Calculated properties

| Formula | Space group | System | Theory | Result | experimental value |
|---|---|---|---|---|---|
| LiNbO3-type SnZnO3 | #161 | - | r2SCAN | lattice constant a 5.280 Å; lattice constant c 14.04 Å | a = 5.262, c = 14.003 Å (powder) |
| Cu3Sb | Pm-3m | - | r2SCAN | lattice constant a 3.867 Å; density 8.973 g/cm³; mean distance to the nearest neighbour 2.734 Å; mean distance from Cu to its 12 nearest neighbours 2.734 Å | - |
| Mo3V3Si2 | #155 | - | r2SCAN | lattice constant a 6.753 Å; lattice constant c 8.272 Å; density 7.577 g/cm³; mean distance to the nearest neighbour 2.449 Å; mean distance from V to its 14 nearest neighbours 2.772 Å | - |
| Mo3Si5C8 | #160 | P substituting for Si (PSi) (site 4 of 5), 20% P substitution | r2SCAN | lattice constant a 3.064 Å; lattice constant c 65.84 Å; mean distance from the doped site to its 4 nearest neighbours 1.857 Å; change in volume per atom -1.258 % | - |
| MoNb2N3 | #187 | - | r2SCAN | lattice constant a 2.948 Å; lattice constant c 16.65 Å | - |
| ZnCaRb2F6 | #225 | O substituting for F (OF), 1/24 substitution | r2SCAN | lattice constant a 8.552 Å; mean distance from the doped site to its 2 nearest neighbours 2.146 Å; change in volume per atom 0.437 % | - |
| Rb2CN2 | #12 | - | r2SCAN | lattice constant a 6.082 Å; lattice constant b 5.988 Å; lattice constant c 5.979 Å | - |
| Rh3La | #12 | Ir substituting for Rh (IrRh) (site 3 of 3), 1/27 substitution | r2SCAN | lattice constant a 9.227 Å; lattice constant b 5.314 Å; lattice constant c 9.368 Å; mean distance from the doped site to its 7 nearest neighbours 2.655 Å; change in volume per atom 0.088 % | - |
| BaMnCO3F2 | P63/m | K substituting for Ba, 1 in 6 | r2SCAN | lattice constant a 4.921 Å; lattice constant c 9.784 Å; mean distance from the doped site to its 12 nearest neighbours 2.975 Å; change in volume per atom -0.259 % | - |
| Hf2Si | #140 | Ga substituting for Hf (GaHf), 1/16 substitution | r2SCAN | lattice constant a 6.557 Å; lattice constant c 5.137 Å; mean distance from the doped site to its 15 nearest neighbours 3.174 Å; change in volume per atom -0.669 % | - |
| MgSn5Te6 | C2/m | Au substituting for Sn (site 2 of 3), 1 in 15 | r2SCAN | lattice constant a 7.683 Å; lattice constant b 13.30 Å; lattice constant c 7.686 Å; mean distance from the doped site to its 6 nearest neighbours 3.041 Å; change in volume per atom -2.007 % | - |
| IrV3Zr2 | #166 | - | r2SCAN | lattice constant a 5.184 Å; lattice constant c 12.77 Å; density 8.844 g/cm³; mean distance to the nearest neighbour 2.743 Å; mean distance from Zr to its 16 nearest neighbours 3.079 Å | - |
| Ga12FeMn | #38 | Si substituting for Ga (SiGa) (next to 1 Fe and 10 Ga), 1/24 substitution | r2SCAN | lattice constant a 8.918 Å; lattice constant b 7.353 Å; lattice constant c 6.539 Å; mean distance from the doped site to its 11 nearest neighbours 2.753 Å; change in volume per atom -0.028 % | - |
| Hf3CP | Cmcm | B substituting for C, 1 in 6 | r2SCAN | lattice constant a 3.425 Å; lattice constant b 10.88 Å; lattice constant c 8.588 Å; mean distance from the doped site to its 6 nearest neighbours 2.322 Å; change in volume per atom 0.820 % | - |
| Ti2Pt2NiCuAl2 | P-4m2 | Ga substituting for Ni, 1 in 4 | r2SCAN | lattice constant a 4.331 Å; lattice constant c 6.085 Å; mean distance from the doped site to its 8 nearest neighbours 2.701 Å; change in volume per atom 1.183 % | - |
| ordered ZrS0.5Se1.5 | - | P substituting for Se (PSe) (site 3 of 3) in a sheet, 1/18 substitution | r2SCAN | lattice constant a 3.763 Å; lattice constant b 6.517 Å; height between the outermost atoms 3.206 Å; mean distance from the doped site to its 3 nearest neighbours 2.549 Å; change in area per atom -0.913 % | - |
| Hg4ZnSeTe4 | I-4 | Al substituting for Hg, 1 in 12 | r2SCAN | lattice constant a 10.11 Å; lattice constant c 6.399 Å; mean distance from the doped site to its 4 nearest neighbours 2.606 Å; change in volume per atom -0.173 % | - |
| AlHf3N | #63 | - | r2SCAN | lattice constant a 3.307 Å; lattice constant b 11.35 Å; lattice constant c 8.851 Å | - |
| Pb7S2Se5 | C2/m | P substituting for S, 1 in 6 | r2SCAN | lattice constant a 7.486 Å; lattice constant b 4.307 Å; lattice constant c 24.86 Å; mean distance from the doped site to its 6 nearest neighbours 2.915 Å; change in volume per atom -0.598 % | - |
| SiO2 | #5 | vanadium substituting for Si (site 4 of 4), 25% V substitution | PBEsol | lattice constant a 8.005 Å; lattice constant b 12.21 Å; lattice constant c 5.005 Å; mean distance from the doped site to its 4 nearest neighbours 1.776 Å; change in volume per atom 7.781 % | - |
| AlIn2Sc3N6 | #164 | C substituting for N (CN) (site 3 of 3), 1/18 substitution | r2SCAN | lattice constant a 3.207 Å; lattice constant c 15.39 Å; mean distance from the doped site to its 6 nearest neighbours 2.232 Å; change in volume per atom 0.711 % | - |
| Pt4S3Se4Te | P1 | As substituting for S (site 2 of 3), 1 in 6 | r²SCAN+D3(BJ) | lattice constant a 3.721 Å; lattice constant b 6.426 Å; lattice constant c 10.87 Å; mean distance from the doped site to its 3 nearest neighbours 2.511 Å; change in volume per atom -2.009 % | - |
| Pd4La2As3Te | #21 | - | PBEsol | lattice constant a 6.269 Å; lattice constant b 6.280 Å; lattice constant c 10.21 Å | - |
| Ba3IrC3N3 | P63/m | Rh substituting for Ir, 1 in 4 | r2SCAN | lattice constant a 9.267 Å; lattice constant c 5.800 Å; mean distance from the doped site to its 3 nearest neighbours 1.900 Å; change in volume per atom 0.123 % | - |
| 6H-SiC | #186 | Au substituting for Si (AuSi) (site 3 of 3), 1/24 substitution | r2SCAN | lattice constant a 3.090 Å; lattice constant c 15.26 Å; mean distance from the doped site to its 4 nearest neighbours 2.131 Å; change in volume per atom 1.791 % | - |
| AlHgAg2Sc4 | #12 | - | r2SCAN | lattice constant a 8.406 Å; lattice constant b 4.853 Å; lattice constant c 8.431 Å; density 6.380 g/cm³; mean distance to the nearest neighbour 2.916 Å; mean distance from Ag to its 14 nearest neighbours 3.174 Å | - |
| BaAlGe | P63/mmc | - | r2SCAN | lattice constant a 4.350 Å; lattice constant c 20.83 Å | - |
| AlB2-type YB2 | #191 | Nb substituting for Y (NbY), 1/18 substitution | r2SCAN | lattice constant a 3.283 Å; lattice constant c 3.838 Å; mean distance from the doped site to its 12 nearest neighbours 2.628 Å; change in volume per atom -1.667 % | - |
| ZnCuRhLa | #160 | - | r2SCAN | lattice constant a 4.299 Å; lattice constant c 14.67 Å; density 7.868 g/cm³; mean distance to the nearest neighbour 2.622 Å; shortest distance between two atoms 2.524 Å | - |
| Zr4HfCN4 | #107 | S substituting for N (SN) (site 2 of 4), 1/20 substitution | r2SCAN | lattice constant a 3.272 Å; lattice constant c 23.16 Å; mean distance from the doped site to its 6 nearest neighbours 2.483 Å; change in volume per atom 1.873 % | - |
| Ir3AgLa2Ge4 | #21 | Mn substituting for Ir (MnIr) (4-fold site), 1/9 substitution | r2SCAN | lattice constant a 6.166 Å; lattice constant b 6.179 Å; lattice constant c 10.23 Å; mean distance from the doped site to its 4 nearest neighbours 2.712 Å; change in volume per atom 1.014 % | - |
| CmSe2 | #129 | Br substituting for Se (BrSe) (8-fold site), 1/16 substitution | PBEsol | lattice constant a 4.088 Å; lattice constant c 8.251 Å; mean distance from the doped site to its 8 nearest neighbours 3.065 Å; change in volume per atom 1.226 % | - |